DFT results

| Formula | Symmetry | Method | Average volume per atom [A^3/atom] | experiment |
|---|---|---|---|---|
| Ca3 Hg3 Sb4 | I-43d, no. 220 | r²SCAN | 27.6 | - |
| BaMn(SO4)2 | P321 | r2SCAN+U | 14.4 | - |
| Cu1 P1 Se1 Si2 Zr2 | P4/nmm, no. 129 | r2SCAN+rVV10 | 16.6 | - |
| Co5 Si1 | P63/mmc, no. 194 | r²SCAN | 10.6 | - |
| Cu1 Ge1 Ir2 | Fm-3m, no. 225 | GGA-PBEsol | 13.2 | - |
| Cu1 Ir1 Pr2 | P21/m, no. 11 | GGA-PBEsol | 23.3 | - |
| Mg1 Nd2 Ni1 O6 | P21/c, no. 14 | r2SCAN+U | 11.2 | - |
| In1 Li3 Mo8 O32 Pr4 | C2, no. 5 | r2SCANh | 12.8 | - |
| K1 La6 O9 | R-3m, no. 166 | r²SCAN | 18.6 | - |
| F2 Ge3 Se5 | P21, no. 4 | optB86b-vdW | 24.8 | - |
| O32 Ti13 Zn6 | R3, no. 146 | r2SCANh | 11.5 | - |
| Ag2SiO3 | P212121 | r²SCAN | 13.4 | volume = 13.35 Å³/atom (diffraction) |
| B1 Na1 Si1 | P63/mmc, no. 194 | r²SCAN | 15.9 | - |
| N2 Re1 Y1 | Pnma, no. 62 | revTPSS | 11.7 | - |
| As2 Bi4 Se3 | P-3m1, no. 164 | r2SCAN+rVV10 | 28.1 | - |
| As2 O3 | P1, no. 1 | r²SCAN | 16.9 | As2 O3 (P21/c): volume = 16.25 Å³/atom (100 K, diffraction) |
| La1 N4 Zr2 | Fd-3m, no. 227 | r²SCAN | 15.3 | - |
| GdCuGe24Si32P5H | P1 | r²SCAN | 20.8 | - |
| Al1 As2 Li1 Rb2 | Pmma, no. 51 | HSE06+D3 | 27.5 | - |
| C2 Ga1 Sb1 Zr3 | R3m, no. 160 | GGA-PBEsol | 16.6 | - |
| W5TcAs12 | P1 | r²SCAN | 16.9 | - |
| Hf1 Pd6 Ta1 | P63/mmc, no. 194 | r²SCAN | 15.5 | - |
| As7 Ga8 Sb1 | Pmm2, no. 25 | r²SCAN | 23.5 | - |
| Na2MoO4 | Fd-3m | r2SCAN+rVV10 | 13.1 | volume = 13.50 Å³/atom (298 K, diffraction) |
| Al1 B1 O4 Zn1 | Pnma, no. 62 | r2SCANh | 8.7 | - |
| Cu2 Pb13 Pd11 Zr13 | R3, no. 146 | r²SCAN | 22.1 | - |
| CsHfZrTi4GaSi9Te2 | Pm | r2SCAN+rVV10 | 17.9 | - |
| B17 N15 | R3m, no. 160 | HSE | 11.2 | - |
| Ca3GaO | Pm-3m | GGA-PBEsol | 21.2 | - |
| O2 Sc1 Tl1 | R-3m, no. 166 | r2SCAN+rVV10 | 15.2 | - |
| C5 N1 Th1 Zr5 | P21/m, no. 11 | r²SCAN | 13.9 | - |
| Mg16 O32 Sb1 Zr7 | P2/m, no. 10 | r²SCAN | 12.9 | - |